First-principles data

compound	space group	system	theory	remark	result	lab value
cesium potassium sodium hydride (CsKNa3H5)	Cm, No. 8	-	DFT (PBEsol)	-	mean atomic volume 20 Å³ per atom	-
orthorhombic copper germanate	Pmma, No. 51	-	LDA+U	not the ground state	maximum atom-resolved spin moment 0.727 μ_B	-
YNaSSe	Cmmm	-	DFT (PBEsol)	-	formation enthalpy -1.7 eV atom⁻¹	-
fluorite-type LaH2	Fm-3m	+2% biaxial strain in the (110) plane	PET-OMat-S (machine-learned potential)	-	mean atomic volume 15 Å³ per atom	unstrained LaH2 (Fm-3m): volume 15.09 Å³/atom (diffraction)